- ordered MnSe0.5Te0.5 (P2/m, No. 10), uniaxial [001] strain of +1.5%: rSCAN highest spin moment of any atom 4.279 μB
- K2Cr2MnO7 (P21, No. 4): DFT-r2SCAN highest spin moment of any atom 4.370 μB
- MnNiP2S6 (C2, No. 5), (001) plane strained biaxially by -1.2%: vdW-DF-C09 highest spin moment of any atom 4.184 μB
- NaTlCrO3 (Pna21, No. 33): DFT-r2SCAN highest spin moment of any atom 1.950 μB
- vanadium(III) oxide chloride (VOCl) (Pmmn, No. 59), under biaxial strain of +2.25% in the (001) plane, other dimensions fixed: HSE06+D3(BJ) highest spin moment of any atom 1.554 μB; vs measured: unstrained VOCl (Pmmn): ordered moment 1.3 μB (for V, 2 K, neutron powder diffraction)
- Li2V6O13 (C2/m, No. 12): DFT-r2SCAN highest spin moment of any atom 1.300 μB
- NaLaMn2O6 (P4/mmm), +1.6% uniaxial strain along [110], other dimensions held: DFT-PBEsol (remark: not the ground state) highest spin moment of any atom 2.644 μB, ΔE vs. the undeformed cell 2.497 meV per atom, uniaxial stress (tension positive) 5.043 GPa
- TlCrW2O8 (P-3m1, No. 164): DFT-r2SCAN highest spin moment of any atom 2.810 μB